DFT results

PET-OMat-S (machine-learned potential) predicts that Sc2Cu3Zn (P-3m1) has a G_VRH of 23.95 GPa, an E_VRH of 66.18 GPa, an elastic modulus C11 of 129.8 GPa, an elastic modulus C12 of 85.28 GPa, an elastic modulus C13 of 65.26 GPa and an elastic modulus C33 of 146.9 GPa.
HSE06 gives pyrite-type PtP₂ a calculated Eg^dir of 2.185 eV.
PBEsol predicts that Ca8SnGeP2 (I4/mmm) has a V/N of 28.8 Å³/atom.
MACE-MPA-0 (machine-learned potential) gives LaNi₂BiC (Cmcm) a ΔHf of -0.22 eV/atom.
r2SCAN+D3(BJ) gives Mo₃S₃Se₂Te (Cm) (+1.5% biaxial strain in the (001) plane) (remark: without LO-TO splitting) an ω_max(Γ) of 420 cm⁻¹.
vdW-DF-C09 predicts that alpha-AuO₂F₆ (at 2 GPa) has a largest on-site spin moment of 0.504 μB.
HSE06 gives In₃Ga₄As₇ (R3m) a calculated Eg^dir of 0.540 eV.
PBEsol predicts that Ca₂SnPb₃Te₆ (C2) (remark: doubtful: it relaxed to a cell whose proportions differ from the given one's by over 8%) has an orientationally averaged electronic relative permittivity εr,∞ of 18.30 and a direction-averaged n(0) of 4.278.
PET-OMat-S (machine-learned potential) predicts that BeHg₃S₄ (P4̄3m) has a G_VRH of 23.01 GPa, an E_VRH of 60.89 GPa, an elastic modulus C11 of 76.45 GPa, an elastic modulus C12 of 47.76 GPa, an elastic modulus C44 of 31.59 GPa and a largest normal-mode wavenumber at the simulation cell's Brillouin-zone center of 456.2 cm⁻¹.
r2SCAN predicts that LiGaSe2 (I-42d) has a minimum optical phonon frequency ω_min at the Γ point (imaginary modes negative) of 76.11 cm⁻¹, an orientationally averaged electronic relative permittivity εr,∞ of 5.331, a direction-averaged n(0) of 2.309 and a linear birefringence (e-ray index minus o-ray index) of 0.085.
r2SCAN+rVV10 predicts that HfZr₃Ni₂ (P4mm) has a V/N of 18.1 Å³/atom.
PBEsol0 gives In₂CdF₄ (I4/mmm) a calculated Eg^dir of 2.555 eV.
r2SCAN gives CaP₂N₄ (Cc) a me* of 0.92 m₀.
PBEsol gives Pb₂Cd₂SSe₃ (Pm) a V/N of 24.5 Å³/atom.
optB88-vdW predicts that Ba₂SrCa (Cmm2) has a ΔHf of 0.02 eV/atom.
SevenNet-0 (machine-learned potential) predicts that Hg2SnGeP4 (I-4) (on the lattice of Hg2SnGeAs4) (remark: without LO-TO splitting) has an ω_max(Γ) of 259 cm⁻¹.
r2SCAN gives Pb₂NiN₂ (Fmmm) a density of 9.303 g/cm3, a nearest-neighbor distance averaged over all atoms of 1.984 Å, a lattice parameter along the a axis of 5.571 Å, a cell parameter along the b axis of 5.572 Å, a length of lattice vector c of 11.53 Å and an avg. NN distance at the Pb site (5 neighbors) of 2.695 Å.
PBEsol predicts that Ba3Hf2ZrO9 (P-3m1) has a minimum optical phonon frequency ω_min at the Γ point (imaginary modes negative) of 84.56 cm⁻¹, an orientationally averaged electronic relative permittivity εr,∞ of 4.821, a direction-averaged n(0) of 2.196 and a linear birefringence (e-ray index minus o-ray index) of 0.000.
PBEsol gives Cd₄HgTe₅ (I4̄m2) a me* of 0.03 m₀.
PET-MAD-S 1.6 (machine-learned potential) predicts that Mg₄AuCu (I422) (remark: without LO-TO splitting) has an ω_max(Γ) of 261 cm⁻¹.
PBEsol predicts that monoclinic InTaO₄ (+1% uniaxial strain along [010]) has a static relative permittivity of 18.2.
r2SCAN gives Al₆N₂P₂SbAs (P1) a near-Fermi-level density of states (DOS, window half-width ≈ 0.4 eV) of 0.048 states/eV per atom.
PET-OMat-S (machine-learned potential) gives MgCd₂Zn₂S₅ (Imm2) (+1% biaxial strain in the (001) plane) a V/N of 23.2 Å³/atom.
Experimentally, In2Te3 (F-43m) has a volume of 35.18 Å³/atom (diffraction). HSE06+D3(BJ) gives Bi2Te3-type In2Te3 (R-3m) a V/N of 28.9 Å³/atom.